Computed values

formula	symmetry	system	method	remark	result	measured
Ge₄SSe₃	P2₁	I_{Se} center (site 1 of 3), 1 out of 12	r2SCAN+rVV10+SOC	doubtful: it includes the strain energy of another functional's geometry	substitution energy 1.04 eV	-
Y₄Ir₄Ga	C2/m	neutral Ga_{Ir} center (10-fold site), relative to the pure elements, supercell of 27 atoms	HSE06	doubtful: it includes the strain energy of another functional's geometry	formation energy E_f 0.92 eV	-
γ2-Mn₅Al₈	-	Hg_{Al} center (next to 8 Al and 3 Mn), 1 out of 16	HSE06	doubtful	substitution energy 0.38 eV	-
cubic BAs	F-43m	Cr_{B} center, 1 out of 27	HSE12	-	calculated widest DOS gap near the Fermi level E_F 0.376 eV; calculated HOMO-LUMO gap 0.000 eV; net μ_spin per cell 3 μB; largest on-site spin moment 3.334 μB	undoped BAs (cubic (zinc blende), F-43m): band gap = 1.82 eV (single crystal, 300 K, UV-visible absorption)
α-Ga2O3	R-3c	Hf substituting for Ga, 3.57% Hf	r²SCAN	-	cell length a 5.021 Å; cell length c 13.53 Å; mean dopant–neighbour distance over the 6 closest atoms 2.076 Å; relative variation of the volume per atom 2.135 %	-
LaScPt2Ge2	P-3m1	(10-10) surface, 7.6 Å film	PBEsol	-	⟨d_NN⟩ 2.630 Å; geometric slab thickness excluding atomic radii 6.274 Å; shortest interatomic distance 2.428 Å	-
Na₂LiCoH₆	P-3m1	-	HSE06	-	average electron effective mass 0.67 m_0	-
Sr₂MnTeO₆(100) surface	I4/m	thickness t = 11.2 Å	HISS	not the ground state	calculated E_gap 2.38 eV	-
BaCa₃Pd	Pm-3m	neutral V_{Ba} center, relative to the pure elements, supercell of 40 atoms	r²SCAN	-	formation energy E_f 0.98 eV	-
Al7P6As	R3m	neutral As-on-Al antisite (site 4 of 7), 56-atom cell, from the pure elements	LDA	doubtful: it includes the strain energy of another functional's geometry	formation energy E_f 2.63 eV	-
Sc₂Se₂Te	Immm	Sb_{Te} center, 1 out of 9	r²SCAN	-	substitution energy 1.78 eV	-
HfPt₃Pd₄(100) surface	Immm	thickness t = 9.8 Å	HSE06	-	density of states within about 0.2 eV of the Fermi energy 0.532 states/eV per atom	-